DFT results

Within DFT-HSE06, InSc3Te6Tl2 [C2/m] is found to have a bulk modulus B0 of 35 GPa. CsNaS2Zn [I-4m2] was studied in TPSS, where its hole effective mass mh* harmonically averaged over directions equals 1.035 m0. Rb2AgTlI4 [P2/m] was studied in DFT-HSE06, where its density equals 4.554 g/cm3, its average nearest-neighbor distance equals 3.236 Å, its a equals 8.544 Å, its b equals 5.202 Å, its cell length c equals 8.567 Å and its conventional-cell β equals 108.4 degrees. CuNi2Sn [I4/mmm] (+1% isotropic strain within the (001) plane) was studied in DFT-PBEsol, where its volume per atom equals 12.8 Å³ per atom. Experimentally, unstrained CuNi2Sn (Fm-3m) has a volume of 13.05 Å³/atom (diffraction).